- Pd-Ni compound Pd2Ni [I4/mmm, no. 139], (001) face, thickness t = 21.8 Å: DFT-HSE06 net magnetic moment 0.59 μB/atom
- tetragonal PdO [P42/mmc], neutral Li interstitial, 32-atom cell, O-rich: WC (remark: doubtful: it includes the strain energy of another functional's geometry) formation energy -0.69 eV
- PbN3Br [Pnma, no. 62]: WC (remark: doubtful: it includes the strain energy of another functional's geometry) formation energy -0.10 eV/atom
- manganese ruthenium cobalt silicide (MnRuCoSi) [F-43m, no. 216], (110) face, thickness t = 4.0 Å: DFT-PBEsol theoretical band gap 0.00 eV
- Mn-Fe-Co-Ni compound Mn2FeCo5Ni12 [Pm, no. 6]: DFT-PBEsol formation energy -0.01 eV/atom
- gold copper sulfide (AuCuS4) [P2/c, no. 13]: DFT-r2SCAN theoretical band gap 0.18 eV
- Pd-Sn compound Pd3Sn [R-3m, no. 166]: SCAN+rVV10 volume 15.8 Å³/atom; vs measured: Pd3Sn (Pm-3m): volume = 15.61 Å³/atom (diffraction)
- Rb2MgHF3 [Immm, no. 71], (100) face, thickness t = 10.1 Å: MS0 (remark: doubtful: it includes the strain energy of another functional's geometry) surface energy 0.38 J/m2
- C15 NbCr2 [Fd-3m], Sb substituting for Nb, 1 in 8: MS1 substitution energy -0.20 eV
- tantalum cobalt silicide (Ta2CoSi2) [C2/m, no. 12], (100) face, thickness t = 12.6 Å: DFT-HSE06 theoretical band gap 0.00 eV
- magnesium cadmium zinc selenide (MgCdZnSe3) [P63mc, no. 186], (10-10) face, thickness t = 10.8 Å: DFT-HSE06 theoretical band gap 2.50 eV
- Ir-Zn-Al compound Ir2ZnAl [P4/mmm, no. 123], Ag_Ir, site fraction 1/16: DFT-r2SCAN (remark: doubtful: it includes the strain energy of another functional's geometry) substitution energy 1.23 eV
- manganese niobium germanide (MnNb2Ge) [Ama2, no. 40]: DFT-PBEsol mean distance to the nearest neighbour 2.500 Å, lattice constant a 4.969 Å, lattice constant b 6.915 Å, lattice constant c 6.875 Å, mean distance from Mn to its 14 nearest neighbours 2.848 Å, mean distance from Nb to its 14 nearest neighbours 2.853 Å
- lead telluride (PbTe) [P63/mmc, no. 194], (11-20) face, thickness t = 6.7 Å: DFT-r2SCAN mean distance to the nearest neighbour 3.182 Å, distance between the film's outermost nuclei 4.282 Å, shortest distance between two atoms 3.151 Å
- Sr-Zn-Sn compound SrZnSn2 [P21/m, no. 11], (110) face, thickness t = 9.8 Å: HISS (remark: doubtful: it includes the strain energy of another functional's geometry) surface energy 0.56 J/m2
- Ba2AuN [R3m]: PBEsol+D3(BJ) (remark: doubtful: it includes the strain energy of another functional's geometry) formation energy -0.71 eV/atom